Calculated properties

At the DFT (PBE) level, Fe2Co3Ni3 [P-4m2] (-2.4% biaxial strain in the (001) plane) shows a calculated energy gap of 0.00 eV. According to PBE0@PBE, Ga4SeS3 [P3m1] (-2.4% biaxial strain in the (0001) plane, other dimensions held) has a calculated energy gap of 2.87 eV. At the DFT (PBEsol) level, BeMg3O4 [I-42m] shows a calculated energy gap of 3.90 eV. According to r2SCAN+rVV10, Ga4PAs3 [Pc] has a calculated energy gap of 1.30 eV. Experiment gives Ga4PAs3 (alloy, F-43m) a band gap of 1.72 eV (film, photoluminescence). At the DFT (PBE) level, Na3LiBrCl3 [Imm2] shows a calculated energy gap of 4.43 eV. At the r2SCAN+D3(BJ)-ATM level, TaNb3P4 [C2] shows a calculated energy gap of 0.00 eV. According to PBE+D3(BJ), wurtzite GaP [P63mc] has a calculated energy gap of 1.36 eV. Measurements on GaP (wurtzite, P63mc) find a band gap of 2.13 eV (nanostructure, 4 K). According to DFT (PBE), HfZrC2 [R-3m] (+2% biaxial strain in the (0001) plane, other dimensions held) has a calculated energy gap of 0.00 eV. At the DFT (PBEsol) level, BaPb2Sn3O9 [P4/mmm] shows a calculated energy gap of 0.54 eV. At the HSE06 hybrid DFT level, ZrGe2SiO8 [P3m1] shows a calculated energy gap of 5.12 eV. According to RPBE, rhombohedral KNbO3 [R3m] has a calculated energy gap of 2.82 eV. According to PBE0@PBE, MgCdGe2O6 [R3] (at 6 GPa) has a calculated energy gap of 5.20 eV. According to HSE06@PBE, 19H-carborundum (+2.4% biaxial strain in the (0001) plane) has a calculated energy gap of 2.74 eV. As measured, unstrained SiC (4H, P63mc) has a band gap of 3.2 eV (300 K). According to PBE0, Hg2SSe [P3m1] has a calculated energy gap of 0.52 eV. According to HSE06@PBE, LaBiAl2O6 [P-3m1] has a calculated energy gap of 3.28 eV. According to vdW-DF, AlIn2GaO6 [R3] has a calculated energy gap of 1.65 eV.